Simulation summary

When cubic Bi$_{3}$CdN (space group Pm$\bar{3}$m) is calculated with optB88-vdW, the lowest optical phonon at the zone centre (negative if imaginary) is -144.9 cm⁻¹. When tetragonal AlCo$_{2}$IrPt$_{2}$ (space group P4mm) (at the lattice parameters of Co$_{2}$Pt$_{2}$NiAl) is calculated with LDA, the theoretical band gap is 0.00 eV. When CuAu-ordered Ga2PAs (space group P-4m2) is calculated with HSE, the theoretical band gap is 1.92 eV. Measurements on Ga2PAs (alloy, F-43m) find a band gap of 2.0 eV (300 K). We ran GGA-PBEsol on BaPtWO6 (space group P312) and found that its elastic constant C13 is 64.92 GPa, its elastic constant C33 is 102.2 GPa, its elastic constant C44 is 32.96 GPa, its Poisson's ratio (Hill average) is 0.345, its longitudinal speed of sound in a polycrystal is 4.360 km/s and its transverse speed of sound in a polycrystal is 2.122 km/s. When tetragonal AgSbSn$_{2}$ (space group P4/mmm) is calculated with LDA, the energy of formation is 0.09 eV/atom. When C-type Lu$_{2}$O$_{7}$Si$_{2}$ is calculated with r²SCAN (remark: without LO-TO splitting), the top optical phonon is 1107 cm-1. When MAX-phase V2GaC ((0001)-plane biaxial strain: +3%) is calculated with HSE, the theoretical band gap is 0.00 eV. We ran HSE on tetragonal C$_{2}$SiTa$_{2}$W (space group I4mm) and found that its energy of formation is -0.18 eV/atom.